monoclinic Ga2In2N3As (Pm, No. 6); DFT-PBE (remark: without LO-TO splitting); highest phonon wavenumber at q = 0 (without LO–TO splitting): 550 cm⁻¹
wurtzite InSb (P6_3mc, No. 186), -1.5% isotropic strain within the (0001) plane; DFT-PBE (remark: without LO-TO splitting); highest phonon wavenumber at q = 0 (without LO–TO splitting): 173 cm⁻¹; vs experiment: unstrained InSb (zincblende, F-43m): highest zone-centre phonon = 179.6 cm⁻¹ (300 K, polarized micro-Raman)
orthorhombic NbHf2TiO8 (Cmmm, No. 65); MACE-MPA-0 (machine-learned potential) (remark: without LO-TO splitting); highest phonon wavenumber at q = 0 (without LO–TO splitting): 683 cm⁻¹
monoclinic V2CaO6 (C2/m, No. 12); DFT-PBE (remark: without LO-TO splitting); highest phonon wavenumber at q = 0 (without LO–TO splitting): 982 cm⁻¹; vs experiment: highest zone-centre phonon = 958 cm⁻¹ (powder, Raman spectroscopy)
rocksalt InN (Fm-3m, No. 225); DFT (LDA) (remark: without LO-TO splitting); highest phonon wavenumber at q = 0 (without LO–TO splitting): 286 cm⁻¹; vs experiment: InN (F-43m): highest zone-centre phonon = 457 cm⁻¹ (film, Raman scattering)
B2 AlNi; WC (remark: without LO-TO splitting); highest phonon wavenumber at q = 0 (without LO–TO splitting): 300 cm⁻¹
alpha-BiLi, external pressure of 2 GPa; DFT (r2SCAN) (remark: doubtful; without LO-TO splitting); highest phonon wavenumber at q = 0 (without LO–TO splitting): 274 cm⁻¹
orthorhombic CuAgS (Cmcm, No. 63), -2.4% isotropic strain within the (010) plane; DFT-PBE (remark: without LO-TO splitting); highest phonon wavenumber at q = 0 (without LO–TO splitting): 301 cm⁻¹
tetragonal CdPbGeTe4 (I-4, No. 82); PET-MAD-S 1.6 (machine-learned potential) (remark: without LO-TO splitting); highest phonon wavenumber at q = 0 (without LO–TO splitting): 233 cm⁻¹
HfS2, sheet, +1.5% in-plane uniaxial strain perpendicular to the shortest lattice vector; DFT-PBEsol (remark: without LO-TO splitting); highest phonon wavenumber at q = 0 (without LO–TO splitting): 321 cm⁻¹
hexagonal NbTa2N3 (P-6, No. 174); MACE-MPA-0 (machine-learned potential) (remark: without LO-TO splitting); highest phonon wavenumber at q = 0 (without LO–TO splitting): 547 cm⁻¹
Sb4SeTe5, sheet; DFT-PBE (remark: without LO-TO splitting); highest phonon wavenumber at q = 0 (without LO–TO splitting): 175 cm⁻¹